First-principles data

Pb3SnC2Ge2 (#156)
functional: PET-OMat-S (machine-learned potential)
bulk modulus: 49 GPa

chalcopyrite GaAgSe2
functional: PET-OMat-S (machine-learned potential)
bulk modulus: 50 GPa
measured: bulk modulus = 65 GPa (chalcopyrite)

ilmenite-type ZnSiO3 (#148)
functional: DFT-PBE
bulk modulus: 179 GPa
measured: bulk modulus = 216 GPa (ilmenite, static compression XRD)

Sn2SrPbO6 (#225)
functional: DFT-PBE
bulk modulus: 144 GPa

NaCl-type SnSb
functional: PET-OMat-S (machine-learned potential)
bulk modulus: 48 GPa

bcc Ta
functional: DFT-PBEsol
bulk modulus: 212 GPa
measured: bulk modulus = 200 GPa (300 K)

Fe2CuPtB4 (Pm)
functional: MACE-MPA-0 (machine-learned potential)
bulk modulus: 234 GPa

HfZrO4 (I-4m2)
functional: MACE-MPA-0 (machine-learned potential)
bulk modulus: 160 GPa

Al4SbAs2P (P-42m)
functional: DFT-PBE
bulk modulus: 65 GPa

HgSe (#216), keeping the HgS lattice
functional: DFT-PBE
bulk modulus: 79 GPa
measured: unstrained HgSe (zincblende, F-43m): bulk modulus = 50 GPa

Nb3Al (#225)
functional: DFT-PBEsol
bulk modulus: 171 GPa
measured: Nb3Al (Pm-3n): bulk modulus = 177 GPa (powder)

CuAu-ordered GaInSb2
functional: DFT-PBE
bulk modulus: 40 GPa

GaCu2ScO4 (#164)
functional: DFT-r2SCAN
bulk modulus: 159 GPa

AlRhRu (#47)
functional: SevenNet-0 (machine-learned potential)
bulk modulus: 191 GPa

Mn2Na2PAs (#99)
functional: MACE-MPA-0 (machine-learned potential)
remark: doubtful: it relaxed to a cell whose proportions differ from the given one's by over 8%
bulk modulus: 33 GPa

ScIn3N4 (Pm-3m)
functional: DFT-PBEsol
bulk modulus: 173 GPa